Computed values

formula & symmetry & case & functional & result & experiment \\
\hline
Sn$_{2}$MnTe$_{2}$F$_{2}$ & #115 & - & SevenNet-l3i5 (machine-learned potential) & volume 24 Å³ per atom & - \\
WVPd$_{4}$ & #123 & - & PBEsol+SOC & density of states within about 0.2 eV of the Fermi level 0.917 states/eV per atom & - \\
CuAu-type InGaP$_{2}$ & - & - & PBEsol & mean electron mass 0.08 electron masses & InGaP2 (alloy, F-43m): electron mass = 0.092 m_e (film, optically detected cyclotron resonance) \\
Sr2CaBr6 & C2/m & -0.75% uniaxial strain along [001] & HSE06+D3 & theoretical band gap 5.5 eV & - \\
Ag$_{2}$ZnGeSe$_{4}$ & #31 & - & PBEsol & volume 24 Å³ per atom & - \\
W & #223 & - & r2SCAN+SOC & volume 16 Å³ per atom & volume = 16.42 Å³/atom (diffraction) \\
MoNi2 & P6/mmm & - & MACE-MPA-0 (machine-learned potential) & lowest optical phonon at the zone centre (negative if imaginary) 109.9 cm⁻¹ & - \\
Li$_{4}$NpO$_{5}$ & #87 & - & r²SCAN & bulk modulus 91 GPa & - \\